Computed values

- PtNi7Si8 (Cm), under 2.5 GPa pressure: MACE-MPA-0 (machine-learned potential) volume 12.3 Å³ per atom
- Bi2FeAlO6 (R3), biaxially strained by +3% in the (0001) plane: vdW-DF-cx (remark: not the ground state; doubtful) hole mass (harmonic mean over directions) 4.393 m_e
- Ir2GeSi (P21), biaxially strained by +1.5% in the (001) plane: PET-MAD-S 1.6 (machine-learned potential) volume 14.2 Å³ per atom
- tetragonal PbTiO3: GW (G0W0 from PBE) calculated smallest direct gap 4.398 eV
- WNbSe2Te2 (P3m1), biaxially strained by +1.6% in the (0001) plane: rev-vdW-DF2 calculated band gap 0.00 eV
- β-Si3N4 (P63/m), uniaxial strain ∥ [0001]: +2%: SevenNet-0 (machine-learned potential) volume 10.8 Å³ per atom [experiment: unstrained Si3N4 (P63/m): volume = 10.42 Å³/atom (diffraction)]
- ScTaO4 (Cmmm): GGA-PBEsol (remark: doubtful) mean electron effective mass 0.83 electron masses
- KLiNb2O6 (R32): r²SCAN calculated smallest direct gap 2.274 eV